We ran HSEsol on PbGeSi4N8 (space group #6) and found that its computed smallest direct gap is 2.980 eV.
When Ga4SeS3 (space group #156) is calculated with r²SCAN+D3(BJ), the computed smallest direct gap is 1.968 eV.
We ran DFT-HSE06 on V2GeO4F2 (space group #62) (-1% (100) biaxial strain) and found that its net moment is 0.44 μB per atom.
We ran DFT-PBE on Na2AgCuO4 (space group Amm2) and found that its hole mass (harmonic mean over directions) is 2.188 m_e.
When FeIrNi2 (space group Pmm2) (+1.5% uniaxial strain along [010]) is calculated with DFT-PBE, the volume is 12.2 Å³ per atom.
We ran PET-OMat-S (machine-learned potential) on Li2MnFeO4 (space group P2) (+1.5% uniaxial strain along [010]) and found that its volume is 9.5 Å³ per atom.
We ran DFT-PBEsol on ScGaB2N4 (space group Amm2) (+1% uniaxial strain along [010]) and found that its longest distance from B to its first shell of neighbours is 1.719 Å and its mean transverse strain is -0.200 %.
When Na2KS3 (space group Amm2) (+2.25% uniaxial strain along [100], other dimensions held) is calculated with PET-OMAD-S (machine-learned potential), the energy relative to the unstrained cell is 1.399 meV/atom and the uniaxial stress, positive in tension is 0.777 GPa.
We ran DFT-PBEsol on rock-salt lead(II) selenide (space group #225) ([110] axis strained uniaxially by +1.6%) (remark: doubtful: the gap is so narrow that the bands may be crossed or inverted) and found that its computed band gap is 0.07 eV. Experiment gives unstrained PbSe (halite, Fm-3m) a band gap of 0.26 eV (298 K).
When HfTi3Nb2N6 (space group #123) is calculated with PET-OMat-S (machine-learned potential) (remark: without LO-TO splitting), the top optical phonon is 618 cm⁻¹.
We ran PET-OMat-S (machine-learned potential) on t-hafnia ([001] axis strained uniaxially by -1%) (remark: without LO-TO splitting) and found that its top optical phonon is 657 cm⁻¹. As measured, unstrained HfO2 (P21/c) has a highest zone-centre phonon of 773 cm⁻¹ (Raman scattering).
We ran DFT-PBE on TaNbN2 (space group P-6m2) (-1% uniaxial strain along [0001]) (remark: doubtful) and found that its density of states within about 0.2 eV of the Fermi level is 0.072 states/eV per atom.
When Al4N3As (space group #38) is calculated with DFT-PBE, the density is 3.514 g/cm³, the mean distance to the nearest neighbour is 1.986 Å, the lattice constant a is 3.261 Å, the lattice constant b is 6.802 Å, the lattice constant c is 9.580 Å and the mean distance from the N site to its 4 nearest neighbours is 1.983 Å.
We ran DFT (LDA) on WMoS2Te2 (space group #187) ([0001] axis strained uniaxially by -1%) and found that its energy relative to the unstrained cell is 0.443 meV/atom and its uniaxial stress, positive in tension is -0.629 GPa.
When Al3PAs2 (space group P3m1) is calculated with GW (G0W0 from PBE), the computed smallest direct gap is 2.799 eV.
When BiCu (space group #194) is calculated with DFT-PBEsol, the volume is 21.0 Å³ per atom.
When Zn4GeSiO8 (space group #82) ([110] axis strained uniaxially by +1%) is calculated with PBEsol+D3 (remark: doubtful), the hole mass (harmonic mean over directions) is 3.140 m_e.
When gamma-indium monoselenide (space group #160) is calculated with r²SCAN+rVV10 (remark: without LO-TO splitting), the top optical phonon is 228 cm⁻¹. Experimentally, it has a highest zone-centre phonon of 227 cm⁻¹ (gamma (layered), Raman).
We ran PET-OMAD-S (machine-learned potential) on ScInAlN3 (space group #164) and found that its bulk modulus is 201 GPa.
When MgNi4S6 (space group #148) is calculated with DFT-PBEsol, the bulk modulus is 123 GPa.
When ZrSe2 (space group Fm-3m) is calculated with DFT-PBEsol (remark: doubtful), the density of states within about 0.2 eV of the Fermi level is 0.522 states/eV per atom.
When Re2S3Se (space group P3m1) is calculated with optB88-vdW, the bulk modulus is 42 GPa.
We ran DFT-PBEsol on Sr3CuFe2O6 (space group P4/mmm) (+0.8% biaxial strain in the (001) plane) and found that its net moment is 0.52 μB per atom.
We ran PET-OMat-S (machine-learned potential) on MoOS (space group #129) and found that its lowest optical phonon at the zone centre (negative if imaginary) is 93.92 cm⁻¹.
When Ce2ZrS6 (space group #164) is calculated with DFT (LDA), the lowest optical phonon at the zone centre (negative if imaginary) is 46.75 cm⁻¹.
We ran RPBE on Ge2Al2Te5 (space group #164) (remark: doubtful: it includes the strain energy of another functional's geometry) and found that its energy of formation is -0.20 eV per atom.
When Sr2GaSbO6 (space group #123) is calculated with DFT-PBE, the density is 5.978 g/cm³, the mean distance to the nearest neighbour is 2.117 Å, the lattice constant a is 3.979 Å, the lattice constant c is 8.119 Å and the mean distance from the Sr site to its 12 nearest neighbours is 2.842 Å. Measurements on Sr2GaSbO6 (tetragonal, I4/m) find a density of 6.22 g/cm³.
When rock-salt lithium chloride (P = 1.5 GPa) is calculated with GW (G0W0 from PBE), the computed band gap is 9.37 eV. Experiment gives LiCl (NaCl structure, Fm-3m) at ambient pressure a band gap of 9.4 eV.
We ran PBE+U on Eu2Au2Al (space group P4/mbm) and found that its net moment is 2.92 μB per atom.
When In2TeSe (space group P4/mmm) is calculated with DFT (LDA) (remark: doubtful: the k-mesh, or the interpolation on it, may be too coarse), the density of states within about 0.2 eV of the Fermi level is 0.555 states/eV per atom and the mean Fermi velocity is 6.135 10⁵ m/s.
We ran DFT-r2SCAN on HfWN2 (space group #187) (+1% (10-10) biaxial strain) and found that its volume is 11.1 Å³ per atom.
When Al3GaP4 (space group P-43m) (+1.6% biaxial strain in the (111) plane) is calculated with GFN1-xTB (tight binding), the energy relative to the unstrained cell is 4.728 meV/atom and the mean in-plane stress, positive in tension is 2.209 GPa.